DFT results

Pt2Nb (Immm, No. 71)
functional: DFT (PBEsol)
remark: without LO-TO splitting
highest phonon wavenumber at q = 0 (without LO–TO splitting): 200 cm-1

2H-aluminum nitride, pressurized to 8 GPa
functional: PET-OMat-S (machine-learned potential)
remark: without LO-TO splitting
highest phonon wavenumber at q = 0 (without LO–TO splitting): 736 cm-1
experiment: AlN (F-43m): highest zone-centre phonon = 646 cm⁻¹ (film, infrared spectroscopic ellipsometry)

hcp lutetium, pressurized to 2 GPa
functional: DFT (PBEsol)
remark: without LO-TO splitting
highest phonon wavenumber at q = 0 (without LO–TO splitting): 134 cm-1

cubic gallium antimonide, ε_biax = +2% in the (001) plane, all other strains zero
functional: PET-MAD-S 1.6 (machine-learned potential)
remark: without LO-TO splitting
highest phonon wavenumber at q = 0 (without LO–TO splitting): 210 cm-1
experiment: GaSb (F-43m): highest zone-centre phonon = 226 cm⁻¹ (by Raman scattering, on a bulk sample)

zincblende silicon carbide, pressurized to 9 GPa
functional: DFT (PBEsol)
remark: without LO-TO splitting
highest phonon wavenumber at q = 0 (without LO–TO splitting): 821 cm-1
experiment: SiC (3C (zinc blende), F-43m) at ambient pressure: highest zone-centre phonon = 797.5 cm⁻¹ (292 K, FTIR reflectance)

vacancy-ordered double perovskite Cs2SnCl6 (Fm-3m), at 6 GPa
functional: DFT (PBEsol)
remark: without LO-TO splitting
highest phonon wavenumber at q = 0 (without LO–TO splitting): 327 cm-1
experiment: Cs2SnCl6 (vacancy-ordered double perovskite, Fm-3m) at ambient pressure: highest zone-centre phonon = 308 cm⁻¹ (powder, Raman spectroscopy)

ordered AlP0.5Sb0.5 (P-4m2, No. 115)
functional: DFT (PBEsol)
remark: without LO-TO splitting
highest phonon wavenumber at q = 0 (without LO–TO splitting): 385 cm-1

InGa2P3 (I-4m2)
functional: PET-OMAD-S (machine-learned potential)
remark: without LO-TO splitting
highest phonon wavenumber at q = 0 (without LO–TO splitting): 348 cm-1